compound & symmetry & system & theory & remark & result & measured \\
\hline
Al$_2$PAs & #160 & +2.4% equibiaxial strain in (0001) & GGA-PBE & without LO-TO splitting & highest optical phonon frequency at Γ 404 cm^-1 & - \\
Sc4InN5 & Immm & +0.8% biaxial strain in the (010) plane & PET-MAD-S 1.6 (machine-learned potential) & - & atomic volume 11.7 Å³ per atom & - \\
yttrium hexaboride & #221 & - & GGA-PBEsol & doubtful & Voigt–Reuss–Hill shear modulus 80.44 GPa; single-crystal elastic constant C44 34.50 GPa; Poisson's ratio (Hill) 0.303; polycrystalline longitudinal sound velocity 8.690 km s⁻¹; transverse wave speed c$_T$ in a polycrystalline solid 4.618 km s⁻¹; Debye temperature Θ$_D$ from the average sound velocity 721.1 K & Debye temperature 706 K (CaB6-type cubic, single crystal, calorimetric, low-temperature specific heat) \\
tetragonal PbTiO3 & P4mm & - & SevenNet-0 (machine-learned potential) & - & structural energy difference relative to the Pm$\bar{3}$m form -39.43 meV per atom & - \\
Ti$_4$Al$_2$CN & #164 & -0.5% equibiaxial strain in (0001) & GGA-PBEsol & - & atomic volume 13.1 Å³ per atom & - \\
Ge$_4$TeSe$_3$ & #160 & - & LDA & doubtful: the gap is so narrow that the bands may be crossed or inverted & calculated minimum direct band gap 0.160 eV & - \\
InB5N6 & Amm2 & - & revPBE & doubtful & hole conductivity effective mass (directional harmonic mean) 1.014 mₑ & - \\
HfZrS$_4$ & #119 & - & GGA-PBE & - & density ρ 4.573 g/cm3; mean distance to the closest neighbouring atom 2.533 Å; cell parameter a 5.061 Å; lattice constant c 11.28 Å; average S-site bond length (3 nearest neighbors) 2.543 Å & - \\
TiPt & #221 & constrained to the TiFe lattice & GGA-PBE & - & density of states within about 0.2 eV of the Fermi energy 1.215 states/eV per atom & - \\
MnVBiSb & #156 & under 2 GPa & revTPSS & - & density of states within about 0.2 eV of the Fermi energy 0.740 states/eV per atom; degree of spin polarisation around E$_F$ 33.57 %; maximum atom-resolved spin moment 3.080 μB & - \\
NaSbTe$_2$ & #166 & - & PET-OMat-S (machine-learned potential) & - & Voigt–Reuss–Hill shear modulus 15.42 GPa; Hill-averaged Young's modulus 39.12 GPa; structural energy difference relative to the P3m1 form -112.7 meV per atom; Poisson's ratio (Hill) 0.269; polycrystalline longitudinal sound velocity 3.086 km s⁻¹; transverse wave speed c$_T$ in a polycrystalline solid 1.735 km s⁻¹ & - \\
Hf3ZrSe3STe4 & Cm & -0.8% uniaxial strain along [010] & LDA & - & density of states within about 0.4 eV of the Fermi energy 0.238 states/eV per atom & - \\
PdPt$_3$SiGe$_3$ & #6 & - & MACE-MPA-0 (machine-learned potential) & - & formation energy per atom -0.53 eV atom⁻¹ & - \\
WGa$_2$B$_2$ & #44 & - & MACE-MPA-0 (machine-learned potential) & without LO-TO splitting & highest optical phonon frequency at Γ 684 cm^-1 & - \\
tungsten digermanide & #139 & constrained to the WSi$_2$ lattice & GGA-PBEsol & - & wavenumber of the lowest-lying optical phonon at the Brillouin zone centre (negative if imaginary) 208.9 cm^-1 & - \\
antifluorite Na2S & Fm-3m & - & PET-OMat-S+D3(BJ) (machine-learned potential) & - & atomic volume 22.3 Å³ per atom & volume 23.39 Å³/atom (diffraction) \\
WMoN$_2$ & #25 & - & GGA-PBE & - & wavenumber of the lowest-lying optical phonon at the Brillouin zone centre (negative if imaginary) 97.48 cm^-1 & - \\
CuZr & #8 & (010) biaxial strain, ε$_∥$ = +3%, ε$_⊥$ = 0 & PET-OMAD-S (machine-learned potential) & - & E$_{strain}$ 21.77 meV per atom; average in-plane stress (tensile positive) 6.470 GPa & - \\
Hg$_2$ClI & #107 & +2% uniaxial deformation along [110] & rev-vdW-DF2 & - & atomic volume 32.5 Å³ per atom & - \\
MoSnSe$_4$ & #10 & - & rev-vdW-DF2 & - & formation energy per atom -0.33 eV atom⁻¹ & - \\
BaLuO$_2$I & #63 & - & GGA-PBEsol & doubtful & hole conductivity effective mass (directional harmonic mean) 1.425 mₑ & - \\
titanium orthosilicate & #65 & +2% uniaxial deformation along [001] & GGA-PBEsol & - & E$_{strain}$ 4.903 meV per atom; stress along the uniaxial loading direction (positive for tension) 8.545 GPa & - \\
CdZn$_3$Se$_4$ & #215 & constrained to the CdZn$_3$S$_4$ lattice & GGA-PBEsol & - & calculated minimum direct band gap 1.496 eV & CdZn3Se4 (alloy, F-43m): band gap 2.46 eV (film, 15 K, photoluminescence) \\
Li$_2$NaBi & #225 & - & GGA-PBE & - & calculated bandgap 0.35 eV & - \\